Computed values

Task: estimate the AM05 result for AlCo3Sc2 (R-3m, rhombohedral).
Answer: volume per atom 14 Å3/atom

Task: estimate the SCAN result for B11 AgTi (+0.8% [110] uniaxial strain).
Answer: volume per atom 17 Å3/atom
In experiments on unstrained AgTi (P4/mmm), the volume is 17.17 Å³/atom (diffraction).

Task: estimate the PET-MAD-S 1.6 (machine-learned potential) result for Zr2TaRh (Cmmm).
Answer: volume per atom 19 Å3/atom

Task: estimate the optB88-vdW result for LiTi (P4/nmm, tetragonal).
Answer: volume per atom 18 Å3/atom

Task: estimate the SOGGA result for In4MgAgLa (P4/mmm, tetragonal).
Answer: volume per atom 24 Å3/atom

Task: estimate the r²SCANh result for AuRbSeTe2 (C2/c, monoclinic).
Answer: volume per atom 36 Å3/atom

Task: estimate the r2SCAN result for RuNb3TaN5 (P3m1, trigonal).
Answer: volume per atom 11 Å3/atom

Task: estimate the OFR2 result for PdPtF6 (R-3) (+1% uniaxial strain along [0001]).
Answer: volume per atom 13 Å3/atom
Measurements on unstrained PdPtF6 (R-3) find a volume of 13.11 Å³/atom (diffraction).